First-principles data

TiSTe (space group P-6m2), at 6 GPa by r2SCAN => total magnetic moment per atom 0.04 μB per atom
Pt2Co3 intermetallic (space group R-3m), keeping the Pt2Cu3 lattice by r2SCAN => total magnetic moment per atom 1.28 μB per atom
L21 MnCo2Al, +1.6% biaxial strain parallel to (001), zero out-of-plane strain by HSE06 => total magnetic moment per atom 1.87 μB per atom [measured: unstrained MnCo2Al (Fm-3m): saturation moment per atom 1 μB]
TiCrSi4C6 (space group Pmm2) by HSE06 => total magnetic moment per atom 0.17 μB per atom
PdCo8 intermetallic (space group I4/mmm), (001) biaxial strain, ε = +2% by PBEsol+SOC => total magnetic moment per atom 1.52 μB per atom
RuAlCl6 (ruthenium aluminum chloride) (space group R-3m), uniaxially strained by -2% along [0001] by r2SCAN (remark: not the ground state) => total magnetic moment per atom 0.00 μB per atom
VHf2S3Se3 (space group P3m1) by rVV10+SOC => total magnetic moment per atom 0.12 μB per atom
MnCo4Ga3 intermetallic (space group R-3m), -3.6% biaxial strain parallel to (0001), zero out-of-plane strain by HSE06 (remark: doubtful: the run may have ended in a false, metastable or unconverged electronic or spin state) => total magnetic moment per atom 1.15 μB per atom
WPt2Ni intermetallic (space group I-4m2), keeping the TaPt2Ni lattice by N12 => total magnetic moment per atom 0.00 μB per atom
TiAgF6 (titanium silver fluoride) (space group P-1), (001) biaxial strain, ε = +1.5% by LDA => total magnetic moment per atom 0.12 μB per atom
Ir2FeNi intermetallic (space group I-4m2) by r2SCAN => total magnetic moment per atom 1.00 μB per atom
MnNi3Ga2 (space group P-3m1) by AM05 => total magnetic moment per atom 0.65 μB per atom
CaCrF6 (calcium chromium fluoride) (space group R-3m), keeping the SrCrF6 lattice by SOGGA11 => total magnetic moment per atom 0.25 μB per atom
NaOsF6 (space group R-3) by HSE06 => total magnetic moment per atom 0.38 μB per atom
CuC4N2H4Cl2 (space group C2/m), at 6 GPa by r²SCAN+D3(BJ) => total magnetic moment per atom 0.08 μB per atom
TbAgTe2 (space group P-421m), at 1 GPa by HSEsol => total magnetic moment per atom 0.00 μB per atom
Re2FeAl (space group Pmmm) by r2SCAN => total magnetic moment per atom 0.60 μB per atom
K2MoCl4Br2 (space group I4/mmm) by r²SCAN+SOC => total magnetic moment per atom 0.22 μB per atom
BaRuF6 (barium ruthenium fluoride) (space group R-3m) by PBEsol => total magnetic moment per atom 0.25 μB per atom
MoCo2 (space group Fd-3m) by PBEsol => total magnetic moment per atom 0.38 μB per atom
B2 NiMn, uniaxially strained by -0.8% along [110] by PBEsol => total magnetic moment per atom 2.15 μB per atom
CaMo2O4 (space group I41/amd), +3.6% uniaxial strain along [100] by SOGGA11 => total magnetic moment per atom 0.00 μB per atom
YTiCu intermetallic (space group P4/nmm), keeping the YScCu lattice by rMS-RPBEl => total magnetic moment per atom 0.13 μB per atom
Heusler HfCo2Ga, uniaxially strained by -1% along [111] by LDA (VWN) => total magnetic moment per atom 0.20 μB per atom [measured: unstrained HfCo2Ga (L2_1, Fm-3m): saturation moment per atom 0.135 μB]
FeC2N2S2 (space group C2/m), uniaxially strained by -0.75% along [100] by r²SCAN+rVV10 (remark: not the ground state) => total magnetic moment per atom 0.57 μB per atom
TaFePtPd (space group I-4m2) by MS1 => total magnetic moment per atom 0.50 μB per atom
MoTeS4 (space group P2/m), (100) biaxial strain, ε = +2% by rVV10 (remark: doubtful: it relaxed to a cell whose proportions differ from the given one's by over 8%) => total magnetic moment per atom 0.10 μB per atom
Heusler TiCo2Al (space group Fm-3m), +3.6% biaxial strain parallel to (001), zero out-of-plane strain by r2SCAN => total magnetic moment per atom 0.25 μB per atom [measured: unstrained TiCo2Al (Fm-3m): saturation moment per atom 0.185 μB]
rutile VO2 (space group P42/mnm), at 10 GPa by HSE06 => total magnetic moment per atom 0.33 μB per atom
PrScSi (praseodymium scandium silicide) (space group I4/mmm) by HSE06 => total magnetic moment per atom 0.98 μB per atom
FrRuCl2F4 (space group P-1) by HSE12 (remark: not the ground state) => total magnetic moment per atom 0.38 μB per atom
PrCoCuB2 (praseodymium cobalt copper boride) (space group F222) by SCAN+rVV10 => total magnetic moment per atom 0.58 μB per atom